Computed values

| formula | space group | case | theory | remark | result | experiment |
|---|---|---|---|---|---|---|
| As1 Ca1 Mn2 N1 | No. 63 | - | optB88-vdW | - | largest spin moment on one atom 1.969 μB | - |
| Mg1 Ni2 Sb1 | No. 225 | - | WC | - | volume 14.1 Å³ per atom | volume 13.84 Å³/atom (diffraction) |
| As1 In4 P2 Sb1 | No. 115 | - | DFT-PBEsol | - | elastic constant C44 33.88 GPa; Poisson's ratio (Hill average) 0.301; Vickers hardness (empirical estimate) 3.916 GPa; longitudinal speed of sound in a polycrystal 4.155 km/s; transverse speed of sound in a polycrystal 2.217 km/s; elastic Debye temperature 242.1 K | - |
| rocksalt TaC | No. 225 | - | OFR2 | - | density of states within about 0.2 eV of the Fermi level 0.316 states/eV per atom; mean Fermi velocity 9.466 10⁵ m/s; Drude plasma energy (mean over directions) 8.217 eV; resistivity times mean free path, ρλ (mean over directions) 6.999 10⁻¹⁶ Ω m² | plasma energy 7.9 eV (fit to optical phase data) |
| Cu4 W1 | No. 139 | - | DFT (r2SCAN) | - | resistivity at 300 K 8.0 μΩ cm | - |
| Fe1 Ga1 Si1 | No. 216 | - | DFT-PBEsol | - | energy of formation -0.14 eV per atom | - |
| La1 Lu1 P2 | No. 123 | - | DFT (LDA) | - | calculated band gap 0.00 eV | - |
| Al1 Co3 Mn2 | No. 65 | +0.75% biaxial strain in the (100) plane | MACE-MPA-0 (machine-learned potential) | - | volume 11.9 Å³ per atom | - |
| Al5 Si3 Sr2 | No. 115 | on the lattice of Sr2Ga3Al5 | optB88-vdW | - | calculated band gap 0.00 eV | - |
| Sn1 Ta1 V1 | No. 74 | - | DFT-PBEsol | - | density of states within about 0.2 eV of the Fermi level 0.796 states/eV per atom; shear modulus (Hill average) 72.92 GPa; Young's modulus (Hill average) 191.9 GPa; Poisson's ratio (Hill average) 0.316; longitudinal speed of sound in a polycrystal 4.883 km/s; transverse speed of sound in a polycrystal 2.533 km/s | - |
| La2 Ni1 Si3 | No. 25 | - | hybrid DFT (HSE06) | - | density of states within about 0.2 eV of the Fermi level 0.294 states/eV per atom | - |
| AgCu2AsTe4 | I-42m | - | DFT-PBEsol | - | lowest optical phonon at the zone centre (negative if imaginary) 37.15 cm⁻¹ | - |
| Ge1 Li1 P1 | No. 160 | - | DFT (r2SCAN) | - | mean electron mass 0.30 electron masses | - |
| MoSTe | R3m | -1% biaxial strain in the (0001) plane | TASK | - | calculated smallest direct gap 1.679 eV | - |
| As1 In4 N3 | No. 156 | -3.6% uniaxial strain along [0001], other dimensions held | PET-OMat-S (machine-learned potential) | - | lowest optical phonon at the zone centre (negative if imaginary) 36.02 cm⁻¹ | - |
| Ta8Ga | I4/mmm | - | AM05 | doubtful: it includes the strain energy of another functional's geometry | energy of formation -0.04 eV per atom | - |
| Al2 La1 Pt2 Sc1 | No. 164 | at 12 GPa | DFT (r2SCAN) | without LO-TO splitting | top optical phonon 368 cm⁻¹ | - |
| Br1 Fr6 I1 Se2 | No. 187 | -2% biaxial strain in the (0001) plane | hybrid DFT (HSE06) | - | calculated smallest direct gap 2.318 eV | - |
| Ge2 Ni2 Pt1 Ru1 | No. 99 | - | DFT-PBEsol | - | elastic constant C13 183.6 GPa; elastic constant C33 340.4 GPa; elastic constant C44 46.94 GPa; largest spin moment on one atom 0.161 μB; Drude plasma energy (mean over directions) 2.595 eV; Drude plasma energy (in the basal plane) 2.435 eV | - |
| Al1 Mn2 Mo1 | No. 225 | -1.5% biaxial strain in the (001) plane | DFT-PBEsol | - | net moment 0.25 μB per atom | - |
| BaSiF6 | Fm-3m | +4.5% biaxial strain in the (001) plane | r2SCAN+D3(BJ) | without LO-TO splitting | top optical phonon 706 cm⁻¹ | - |
| Br6 Cd1 Li2 Sn1 | No. 146 | - | PET-OMat-S (machine-learned potential) | - | energy of formation -1.22 eV per atom | - |
| Y3Sc2InN6 | Cmmm | - | SG4 | - | hole mass (harmonic mean over directions) 0.407 m_e | - |
| Zr2VZn | P4/mmm | on the lattice of Ti2VZn | optB88-vdW | - | density of states within about 0.2 eV of the Fermi level 1.005 states/eV per atom; mean Fermi velocity 3.335 10⁵ m/s | - |